Simulation summary

* SnCa₂Se₂S (Imm2, No. 44), +0.75% (001) biaxial strain: TPSSh calculated minimum vertical band gap 1.879 eV
* ScLi₂BS₄ (I4̄, No. 82), in the Li₂AlBS₄ lattice: DFT-HSE06 calculated minimum vertical band gap 3.690 eV
* ordered RbBr₀.₇₅I₀.₂₅ (Cmmm, No. 65): DFT-HSE06 calculated minimum vertical band gap 4.907 eV
* monoclinic lanthanum niobate, -1.2% (001) biaxial strain: DFT-HSE06 calculated minimum vertical band gap 5.395 eV; vs expt.: unstrained LaNbO4 (monoclinic fergusonite, C2/c): band gap = 4.35 eV (powder, UV-vis diffuse reflectance)